First-principles data

With DFT-LDA, we obtain for a carbon dopant on a nitrogen site (next to 3 Al and 3 Y) in ordered YSc<sub>0.5</sub>Al<sub>0.5</sub>N<sub>2</sub> in R-3m, no. 166 (substituted fraction x = 1/16) a lattice constant a of 3.243 Å, a lattice constant c of 31.14 Å, a mean distance from the doped site to its 6 nearest neighbours of 2.292 Å and a change in volume per atom of 0.777 %. With DFT (r2SCAN), we obtain for Bi substituting for Ta in a sheet of TaS2 (1 in 12) (remark: doubtful: it includes the strain energy of another functional's geometry) a substitution energy of 3.54 eV. With DFT (r2SCAN), we obtain for ordered In<sub>0.5</sub>Ga<sub>0.25</sub>Al<sub>0.25</sub>Sb<sub>0.5</sub>As<sub>0.5</sub> in Pmm2, no. 25 a bulk modulus of 56 GPa. With DFT (r2SCAN), we obtain for Ba4GeBr4 in P-43m a calculated widest gap near the Fermi level of 0.310 eV and a calculated gap between filled and empty levels of 0.310 eV. With DFT (PBEsol), we obtain for an isolated sheet of 1T-TiSe<sub>2</sub> (5-layer slab) a density of states within about 0.2 eV of the Fermi level of 0.324 states/eV per atom. With WC, we obtain for HfZr2CN2 in Immm a density of states within about 0.2 eV of the Fermi level of 0.271 states/eV per atom. Calculations on P substituting for Te in InTe in P63/mmc (1 in 16) with PBEsol+D3 (remark: doubtful) yield a net spin moment of the cell of 0.018 μB and a largest spin moment on one atom of 0.001 μB. With HSE06@PBE, we obtain for the (10-10) facet of BaSr<sub>2</sub>O<sub>3</sub> in P-3m1, no. 164 (d<sub>slab</sub> = 12.8 Å) an ionization potential of 3.72 eV. Calculations on the (1 1 0) facet of LiRuGa<sub>2</sub> in Fm-3m, no. 225 (d<sub>slab</sub> = 10.7 Å) with DFT (PBEsol) yield a density of states within about 0.2 eV of the Fermi level of 0.465 states/eV per atom. Calculations on the (0 0 1) facet of PdAs<sub>2</sub> in C2/c, no. 15 (d<sub>slab</sub> = 5.3 Å) with hybrid DFT (HSE06) yield a calculated band gap of 0.00 eV. Calculations on W<sub>2</sub>MoSi<sub>6</sub> in Fmmm, no. 69 with DFT (PBE) yield a lattice constant a of 4.561 Å, a lattice constant b of 7.869 Å and a lattice constant c of 13.68 Å. With HSE06@PBE, we obtain for an isolated sheet of CdI2-type HfSe<sub>2</sub> (2-layer slab) an electron affinity of 4.69 eV. With vdW-DF-cx, we obtain for a (100) film of TiCu (about 8 Å thick, with Co for the outermost Cu) a net moment of 0.03 μB per atom. Calculations on the (11-20) facet of Ga<sub>2</sub>AlNP<sub>2</sub> in P3m1, no. 156 (d<sub>slab</sub> = 7.3 Å) with DFT (PBEsol) yield a surface energy of 0.60 J/m². With PBE+D3(BJ), we obtain for a tantalum dopant on a hafnium site in HfZr<sub>2</sub>Se<sub>6</sub> in P-1, no. 2 (substituted fraction x = 1/4) a lattice constant a of 3.704 Å, a lattice constant b of 6.056 Å, a lattice constant c of 9.775 Å, a mean distance from the doped site to its 6 nearest neighbours of 2.604 Å and a change in volume per atom of -1.649 %. With DFT-LDA, we obtain for an isolated sheet of GeH in P-3m1, no. 164 (3-layer slab) an electron affinity of 3.98 eV. With BLYP, we obtain for Na<sub>2</sub>MnCl<sub>4</sub> in Pbam, no. 55 a largest spin moment on one atom of 4.472 μB. With DFT-LDA, we obtain for a sulfur dopant on a nitrogen site (site 1 of 8) in ordered Ge<sub>0.5</sub>Si<sub>2.5</sub>N<sub>4</sub> in Pm, no. 6 (substituted fraction x = 1/24) (remark: doubtful) a substitution energy of 5.54 eV. Calculations on a cadmium dopant on an indium site in a sheet of ordered In<sub>0.5</sub>Ga<sub>0.5</sub>Se<sub>0.5</sub>Te<sub>0.5</sub> (with 25% cadmium) with DFT (PBE) yield a height between the outermost atoms of 5.451 Å, a mean distance from the doped site to its 4 nearest neighbours of 2.782 Å and a change in area per atom of -4.686 %. Calculations on a slab model of the (100) surface of WNb (~10 Å thick, outermost Nb replaced by Ta) with DFT-LDA yield a work function of 4.27 eV. With HSE06@PBE, we obtain for the (1 1 0) facet of Si in C2/m, no. 12 (10.2 Å layer with hydrogen surface passivation) an ionization potential of 5.23 eV. Calculations on a neutral vacant aluminum site in InAlO<sub>3</sub> in P6<sub>3</sub>/mmc, no. 194 (supercell size: 30 atoms) with DFT (PBEsol) yield a net spin moment of the cell of 2.998 μB and a largest spin moment on one atom of 0.457 μB. With DFT (PBEsol), we obtain for a tellurium dopant on a chlorine site in a sheet of PbCl<sub>2</sub> (with 7.14% tellurium) a net spin moment of the cell of 1 μB and a largest spin moment on one atom of 0.272 μB. With DFT (PBEsol), we obtain for the (10-10) facet of W<sub>2</sub>Ta in P-3m1, no. 164 (d<sub>slab</sub> = 7.9 Å) (remark: doubtful: it includes the strain energy of another functional's geometry) a surface energy of 3.69 J/m². Calculations on an oxygen dopant on a nitrogen site in a sheet of BN (substituted fraction x = 1/16) with TPSS (remark: doubtful) yield a work function of 1.14 eV. Calculations on an indium dopant on a silicon site in B27 TiSi (substituted fraction x = 1/16) with RPBE yield a density of states within about 0.4 eV of the Fermi level of 0.455 states/eV per atom. With DFT (PBE), we obtain for the (0 1 0) facet of ordered PtGe<sub>0.5</sub>Si<sub>0.5</sub> in P2<sub>1</sub>/m, no. 11 (d<sub>slab</sub> = 7.3 Å) (remark: doubtful: it includes the strain energy of another functional's geometry) a surface energy of 1.26 J/m². With GLLB-SC, we obtain for Al3As2Sb in P3m1 a calculated smallest direct gap of 1.624 eV. With DFT (PBEsol), we obtain for the (1 0 0) facet of In<sub>2</sub>GaAs<sub>3</sub> in I-4m2, no. 119 (d<sub>slab</sub> = 4.2 Å) an electron affinity of 3.95 eV. Calculations on a neutral vacant germanium site in GeSe in Pnma, no. 62 ((100)-oriented, in-plane biaxial strain of +2%, supercell size 32 atoms) with DFT (PBE) yield a calculated widest gap near the Fermi level of 1.083 eV and a calculated gap between filled and empty levels of 0.000 eV. Experimentally, undoped GeSe (orthorhombic, Pnma) has a band gap of 1.16 eV. With PET-MAD-S 1.6 (machine-learned potential), we obtain for GaSb a shear modulus (Hill average) of 28.73 GPa, a Young's modulus (Hill average) of 72.00 GPa, an elastic constant C11 of 74.47 GPa, an elastic constant C12 of 35.65 GPa, an elastic constant C44 of 37.38 GPa and a Poisson's ratio (Hill average) of 0.253. Experimentally, it has a shear modulus of 34.2 GPa (isotropic average of measured elastic constants), a Young's modulus of 88 GPa (zincblende, isotropic polycrystal average), a C11 of 88.5 GPa (cubic, 298 K), a C12 of 40.4 GPa (single crystal, 298 K, adiabatic), a C44 of 43.2 GPa (ZnS type, single crystal, adiabatic) and a Poisson's ratio of 0.3 (sphalerite). With PBE+D3(BJ), we obtain for a neutral vacant sulfur site in ordered MoS<sub>0.5</sub>Se<sub>1.5</sub> in P3m1, no. 156 ((0001)-oriented, in-plane biaxial strain of -1%, supercell size 24 atoms) a calculated gap between filled and empty levels of 0.139 eV.